Computed values

We ran DFT-PBEsol on Ru2TaTi [P2/m] and found that its density of states within about 0.2 eV of the Fermi level is 0.867 states/eV per atom and its mean Fermi velocity is 4.800 10⁵ m/s.

When Ga2La [P6/mmm] is calculated with DFT-PBE (remark: doubtful), the density of states within about 0.2 eV of the Fermi level is 0.552 states/eV per atom and the mean Fermi velocity is 4.583 10⁵ m/s.

We ran DFT-PBEsol on SnGe2 [P6/mmm] and found that its density of states within about 0.2 eV of the Fermi level is 0.449 states/eV per atom and its energy relative to the P3m1 structure is 143.2 meV/atom.

When MoSb [P-6m2] is calculated with DFT-PBEsol, the density of states within about 0.2 eV of the Fermi level is 0.509 states/eV per atom and the mean Fermi velocity is 5.024 10⁵ m/s.

We ran DFT-PBE on AlW3 [Immm] (+3.6% uniaxial strain parallel to [001]) and found that its density of states within about 0.2 eV of the Fermi level is 0.681 states/eV per atom, its mean Fermi velocity is 3.877 10⁵ m/s, its energy relative to the unstrained cell is 15.77 meV/atom and its uniaxial stress, positive in tension is 8.890 GPa.

We ran RPBE on RuPtNiSi6 [Imm2] and found that its density of states within about 0.2 eV of the Fermi level is 0.269 states/eV per atom.

When Al4TaTi [Amm2] is calculated with PW91, the density of states within about 0.2 eV of the Fermi level is 0.415 states/eV per atom.

When AuIn2 [Fm-3m] is calculated with DFT-PBE, the density of states within about 0.2 eV of the Fermi level is 0.351 states/eV per atom, the mean Fermi velocity is 11.51 10⁵ m/s, the shear modulus (Hill average) is 18.75 GPa, the Young's modulus (Hill average) is 50.44 GPa, the elastic constant C11 is 77.12 GPa and the elastic constant C12 is 42.93 GPa.

We ran DFT-PBE on ZrNbO4 [P-4m2] and found that its density of states within about 0.2 eV of the Fermi level is 0.643 states/eV per atom.

We ran DFT-PBE on AlBiLa2O6 [P4/mmm] (remark: doubtful) and found that its density of states within about 0.2 eV of the Fermi level is 0.262 states/eV per atom.

When MgY2C2 [P-6m2] is calculated with DFT-r2SCAN (remark: doubtful), the density of states within about 0.2 eV of the Fermi level is 0.055 states/eV per atom.

We ran DFT-PBEsol on Hf4TiC2N3 [R3m] (-0.75% uniaxial strain along [0001]) and found that its density of states within about 0.2 eV of the Fermi level is 0.247 states/eV per atom, its energy relative to the unstrained cell is 0.844 meV/atom and its uniaxial stress, positive in tension is -3.202 GPa.

We ran r²SCAN+rVV10 on FeMgO3 [R-3] and found that its density of states within about 0.2 eV of the Fermi level is 0.586 states/eV per atom, its spin polarisation near the Fermi level is -100 % and its largest spin moment on one atom is 1.762 μB.

When ordered PdGe0.5Si0.5 [Pmn21] (ε_biax = +1.5% in the (001) plane, all other strains zero) is calculated with DFT (LDA), the density of states within about 0.2 eV of the Fermi level is 0.236 states/eV per atom, the energy relative to the unstrained cell is 7.265 meV/atom and the mean in-plane stress, positive in tension is 4.990 GPa.

When Sn4Cu2AuCo [P3m1] (at 4.5 gigapascals) is calculated with revTPSS, the density of states within about 0.2 eV of the Fermi level is 0.365 states/eV per atom.

We ran DFT-PBEsol on barium monogermanide [Cmcm] and found that its density of states within about 0.2 eV of the Fermi level is 0.356 states/eV per atom.

When Pt6GeSi2 [P31m] (at 4 gigapascals) is calculated with MS2 (remark: doubtful), the density of states within about 0.2 eV of the Fermi level is 0.175 states/eV per atom.

When Ruddlesden-Popper RuBa2O4 is calculated with DFT-PBE, the density of states within about 0.2 eV of the Fermi level is 0.572 states/eV per atom.

When alpha-elemental tin is calculated with DFT-PBE, the density of states within about 0.2 eV of the Fermi level is 0.086 states/eV per atom, the shear modulus (Hill average) is 20.27 GPa, the Young's modulus (Hill average) is 51.13 GPa, the elastic constant C11 is 54.85 GPa, the elastic constant C12 is 26.18 GPa and the elastic constant C44 is 25.56 GPa. Measurements on Sn (Fd-3m) find a C11 of 69 GPa (semiconducting form), a C12 of 29.3 GPa (gray tin) and a C44 of 36.2 GPa (inelastic neutron scattering). Measurements on Sn (I41/amd) find a shear modulus of 17.2 GPa and a Young's modulus of 49.9 GPa (cast).

When ordered Si1.5Ge0.5C [P3m1] is calculated with GFN1-xTB (tight binding) (remark: doubtful: it relaxed to a cell whose proportions differ from the given one's by over 8%), the density of states within about 0.2 eV of the Fermi level is 0.109 states/eV per atom, the shear modulus (Hill average) is 74.93 GPa, the Young's modulus (Hill average) is 189.5 GPa, the elastic constant C11 is 227.2 GPa, the elastic constant C12 is 61.90 GPa and the elastic constant C13 is 83.34 GPa.

We ran DFT-PBE on C15 NaAu2 (+0.75% uniaxial strain parallel to [110]) and found that its density of states within about 0.2 eV of the Fermi level is 0.245 states/eV per atom, its energy relative to the unstrained cell is 0.272 meV/atom and its uniaxial stress, positive in tension is 0.608 GPa.

When niobium mononitride [P63mc] is calculated with DFT-PBE, the density of states within about 0.2 eV of the Fermi level is 0.292 states/eV per atom and the mean Fermi velocity is 3.255 10⁵ m/s.

We ran DFT-PBEsol on WAs [I41md] and found that its density of states within about 0.2 eV of the Fermi level is 0.627 states/eV per atom and its mean Fermi velocity is 4.126 10⁵ m/s.

We ran DFT-PBE on Al2CuAg [R3m] and found that its density of states within about 0.2 eV of the Fermi level is 0.284 states/eV per atom, its mean Fermi velocity is 9.205 10⁵ m/s, its Drude plasma energy (mean over directions) is 7.461 eV, its Drude plasma energy (in the basal plane) is 7.572 eV, its Drude plasma energy (along c) is 7.236 eV and its resistivity times mean free path, ρλ (mean over directions) is 9.389 10⁻¹⁶ Ω m².

We ran DFT-PBEsol on Al6CuPt2 [P-3m1] (at 6 gigapascals) and found that its density of states within about 0.2 eV of the Fermi level is 0.330 states/eV per atom.

When Hf5Nb [Pmm2] (on the lattice of Ti5Nb) is calculated with DFT-PBE, the density of states within about 0.2 eV of the Fermi level is 0.896 states/eV per atom.

We ran DFT-PBE on ordered Zr0.5Ti0.5Si [P21/m] (biaxially strained by +0.5% in the (100) plane) and found that its density of states within about 0.2 eV of the Fermi level is 0.307 states/eV per atom, its energy relative to the unstrained cell is 0.688 meV/atom and its mean in-plane stress, positive in tension is 1.469 GPa.

We ran PW91 on B20 MnSi [P213] (+1.6% uniaxial strain along [111]) and found that its density of states within about 0.2 eV of the Fermi level is 0.621 states/eV per atom, its spin polarisation near the Fermi level is -47.23 % and its largest spin moment on one atom is 1.021 μB. When unstrained MnSi (cubic B20, P213) is measured, the ordered moment is 0.4 μB (for Mn, helimagnetic ordered state).

When stannite-type CNTS is calculated with DFT-PBE, the density of states within about 0.2 eV of the Fermi level is 0.680 states/eV per atom, the spin polarisation near the Fermi level is -24.16 % and the largest spin moment on one atom is 0.581 μB.

When calcium iron arsenide [I4/mmm] (in the unit cell of BaFe2As2) is calculated with DFT (LDA), the density of states within about 0.2 eV of the Fermi level is 1.208 states/eV per atom, the spin polarisation near the Fermi level is -27.09 % and the largest spin moment on one atom is 2.175 μB. Experiment gives unstrained CaFe2As2 (I4/mmm) an ordered moment of 0.8 μB (for Fe).

We ran AM05 on CsCl-type MnV (shear strain of +3.6% between the [001] and [110] directions) (remark: doubtful) and found that its density of states within about 0.2 eV of the Fermi level is 0.367 states/eV per atom.

When InCuPdCo [F-43m] (in the unit cell of CoNiCuIn) is calculated with DFT (LDA) (remark: doubtful), the density of states within about 0.2 eV of the Fermi level is 0.804 states/eV per atom.